{"formula": "SiO2", "sg": "Cc", "case": "at 4 GPa", "xc": "HSE06@PBE", "calculated minimum direct energy gap [eV]": 7.788, "lab value": "SiO2 (P42/mnm) at ambient pressure: optical gap 8.75 eV (single crystal, 290 K, optical absorption threshold)"}
{"formula": "hexagonal Pb2V", "sg": "P6_222, No. 180", "xc": "WC", "net magnetic moment μ [μ_B/atom]": 0.5}
{"formula": "Ba2VCrO5", "sg": "Cc", "xc": "PBE+U", "net magnetic moment μ [μ_B/atom]": 0.0}
{"formula": "La2LuAlO6", "sg": "C2/m", "case": "+0.8% uniaxial strain along [001]", "xc": "r²SCAN", "longest O–neighbour distance in the first coordination sphere [Å]": 2.389, "average transverse strain [%]": -0.256}
{"formula": "hexagonal MoSSe", "sg": "P-6m2, No. 187", "xc": "PBE+rVV10L", "calculated Eg [eV]": 0.7, "lab value": "MoSSe (P3m1): optical gap 1.68 eV (film, 1 layer, photoluminescence)"}
{"formula": "trigonal SnVSe4", "sg": "P-3m1, No. 164", "case": "+0.75% (0001) biaxial strain", "xc": "PBE+D3(BJ)", "perpendicular strain ε⊥ along the (0001) normal [%]": -0.797}
{"formula": "LaBiAl2O6", "sg": "R32", "xc": "PBE", "harmonic mean of the directional hole effective masses [mₑ]": 1.867}
{"formula": "tetragonal TaK2SbO6", "sg": "P4/mmm, No. 123", "case": "uniaxially strained by +2% along [110]", "xc": "SevenNet-0 (machine-learned potential)", "energy relative to the unstrained structure [meV/atom]": 4.206, "uniaxial stress (+ tensile, − compressive) [GPa]": 5.151}
{"formula": "tetragonal NiCeSrO4", "sg": "I4mm, No. 107", "xc": "PBE", "net magnetic moment μ [μ_B/atom]": 0.1}
{"formula": "hexagonal ordered Hg0.5Mg0.5Te", "sg": "P6_3mc, No. 186", "xc": "MACE-MPA-0 (machine-learned potential)", "remark": "without LO-TO splitting", "ω_max(Γ) [1/cm]": 244}
{"formula": "ZrGeO4", "sg": "I-4m2", "case": "at 2 GPa", "xc": "PBEsol", "volume change [%]": -1.078}
{"formula": "monoclinic Ge2SiN4", "sg": "Cc, No. 9", "case": "uniaxially strained by -1% along [010]", "xc": "HSE06", "calculated Eg [eV]": 4.3}
{"formula": "tetragonal Mn2K2RbF7", "sg": "I4/mmm, No. 139", "case": "+0.5% (001) biaxial strain", "xc": "PBE0", "remark": "not the ground state", "highest spin moment of any atom [Bohr magnetons]": 4.247}
{"formula": "trigonal ordered In0.5Ga0.5Sb", "sg": "P3m1, No. 156", "xc": "PBEsol", "Voigt–Reuss–Hill shear modulus [GPa]": 24.09, "Young's modulus (Voigt–Reuss–Hill average) [GPa]": 61.50, "c11 [GPa]": 79.62, "c12 [GPa]": 31.44, "c13 [GPa]": 23.31, "c33 [GPa]": 97.82}
{"formula": "trigonal Ga3PAs2", "sg": "P3m1, No. 156", "case": "+1.5% biaxial strain in (0001), no Poisson relaxation", "xc": "HSE06@PBE", "remark": "doubtful: the k-mesh, or the interpolation on it, may be too coarse", "calculated minimum direct energy gap [eV]": 1.018}
{"formula": "hexagonal Al3Ti2C4", "sg": "P6_3/mmc, No. 194", "xc": "PET-OMAD-S (machine-learned potential)", "cell volume per atom [Å³ per atom]": 11}
{"formula": "MnGaS2I", "sg": "P2/m", "case": "on the lattice of MnGaSe2I", "xc": "PBEsol", "highest spin moment of any atom [Bohr magnetons]": 4.012}
{"formula": "rhombohedral FeY2CaO6", "sg": "R-3, No. 148", "xc": "MACE-MPA-0 (machine-learned potential)", "cell volume per atom [Å³ per atom]": 13}
{"formula": "tetragonal SnOS", "sg": "P4/nmm, No. 129", "xc": "LDA (VWN)", "near-Fermi-level density of states (DOS, window half-width ≈ 0.2 eV) [states/eV per atom]": 0.528}
{"formula": "monoclinic zirconium diselenide", "sg": "P2_1/c, No. 14", "xc": "PBEsol", "remark": "doubtful: the gap is so narrow that the bands may be crossed or inverted", "calculated minimum direct energy gap [eV]": 0.518, "lab value": "ZrSe2 (P-3m1): smallest direct gap 1.61 eV"}
{"formula": "monoclinic ordered Si1.5Ge3.5C", "sg": "Cm, No. 8", "xc": "PBE", "cell volume per atom [Å³ per atom]": 19}
{"formula": "monoclinic ordered Ge0.125Si0.875", "sg": "Cm, No. 8", "case": "at 1.5 gigapascals", "xc": "GFN1-xTB (tight binding)", "cell volume per atom [Å³ per atom]": 22}
{"formula": "CaMn2PAs", "sg": "P3m1", "xc": "MACE-MPA-0 (machine-learned potential)", "E_form [eV/atom]": -0.6}
{"formula": "cubic AlInO3", "sg": "Pm-3m, No. 221", "xc": "PBEsol", "near-Fermi-level density of states (DOS, window half-width ≈ 0.2 eV) [states/eV per atom]": 0.278}